Ca2CrTaO6 in C2/m, neutral Cr-on-Ca antisite, 40-atom cell by DFT-r2SCAN (remark: not the ground state) → total spin moment per cell 16 μ_B, highest spin moment of any atom 3.289 μ_B
Sr2PtNi3Sb4 in P-4m2 by DFT-PBEsol → N(E) within ~0.4 eV of EF 0.556 states/eV per atom
WNi2, (110) film, about 11 Å thick ({111} on the underlying cubic axes), with Pd for the outermost Ni by AM05 → N(E) within ~0.2 eV of EF 0.715 states/eV per atom
D019 Ni3In, molybdenum dopant on a nickel site, 1 out of 18 by MACE-MPA-0 (machine-learned potential) → substitution energy 0.73 eV
Cu3In in C2/m, No. 12, gallium dopant on an indium site, 1 out of 8 by DFT-r2SCAN → N(E) within ~0.4 eV of EF 0.272 states/eV per atom
Au4In3Sn2Sb in P3m1, No. 156, neutral vacancy on the indium sublattice (site 1 of 3), relative to the pure elements, supercell of 30 atoms by PET-OMAD-S (machine-learned potential) → E_f 0.90 eV
M-type LuTaO4 in C2/c, No. 15, aluminum dopant on a tantalum site, 1 out of 4 by PBEsol+SOC → total spin moment per cell 1.988 μ_B, highest spin moment of any atom 0.484 μ_B, largest orbital moment magnitude on any atom 0.027 μ_B
PbCdI4 in C2/m, No. 12, ultrathin sheet, 2-layer stack by HSE06+D3 → CBM effective mass 0.37 mₑ
Ni8Si in I4/mmm, No. 139, neutral antisite silicon on the nickel sublattice (next to 10 Ni and 2 Si), cell size N_atoms = 27 by r²SCAN+rVV10 → N(E) within ~0.4 eV of EF 0.904 states/eV per atom, spin polarisation in the vicinity of the Fermi level -46.85 %, total spin moment per cell 8.848 μ_B, highest spin moment of any atom 0.588 μ_B
ordered Cd0.5Zn0.5S (110) surface in Pmc2_1, No. 26, film thickness 6.8 Å by DFT-PBEsol → IP 5.94 eV
Al8PAs6Sb in Pmm2, No. 25, tin dopant on an antimony site, 1 out of 4 by DFT-PBEsol (remark: doubtful) → substitution energy 1.49 eV
Nb2SSe3 in P-6m2, neutral Se vacancy (site 1 of 3), 36-atom cell by rVV10 → N(E) within ~0.4 eV of EF 0.742 states/eV per atom
CaPd2In7 (100) surface in I4/mmm, No. 139, film thickness 6.9 Å by HSE12 → computed energy gap 0.00 eV
Ba4SrAu2O8 in I4/mmm, No. 139, neutral hydrogen in an interstitial position, relative to the pure elements, supercell of 60 atoms by PET-OMat-S+D3(BJ) (machine-learned potential) → E_f 1.16 eV
MgPd5Zn2 (100) surface in I4/mmm, No. 139, film thickness 6.1 Å by DFT-PBEsol (remark: doubtful) → N(E) within ~0.2 eV of EF 0.376 states/eV per atom
Ti2NbGe6, (001) thin film, film thickness ca. 14 Å, {0001} surface in the underlying hexagonal setting, Mo substitution at the outermost Ti positions by DFT-HSE06 → WF 4.55 eV
Nb5Ga3, (101) thin film, t ≈ 11 Å, outermost Nb atoms replaced with W by DFT-HSE06 → WF 4.38 eV
TiSi2 in P3_212, No. 153, nickel dopant on a silicon site, 1 out of 18 by DFT-r2SCAN → N(E) within ~0.4 eV of EF 0.518 states/eV per atom
Ti2Mo2C3 in P-1 by r²SCAN+SOC → N(E) within ~0.4 eV of EF 0.439 states/eV per atom
Ba2Ir2BGe2 (010) surface in C2/m, No. 12, film thickness 6.4 Å by DFT-HSE06 → N(E) within ~0.2 eV of EF 0.295 states/eV per atom
Cs2PdH2 (001) surface in Pnnm, No. 58, film thickness 13.6 Å by HISS+SOC → conduction band minimum below the vacuum level 0.99 eV
Pd5Au (010) surface in Cmmm, No. 65, film thickness 11.7 Å by DFT-r2SCAN → N(E) within ~0.2 eV of EF 1.577 states/eV per atom
AgTe3I in Pmna by DFT-r2SCAN → a-axis length 16.46 Å, lattice constant b 4.965 Å, lattice parameter c 8.893 Å; vs observed: a = 16.23, b = 4.696, c = 8.805 Å (diffraction, on the paper's own axes)
TiSiC2 (11-20) surface in R3m, No. 160, film thickness 4.8 Å by DFT-PBEsol → WF 4.21 eV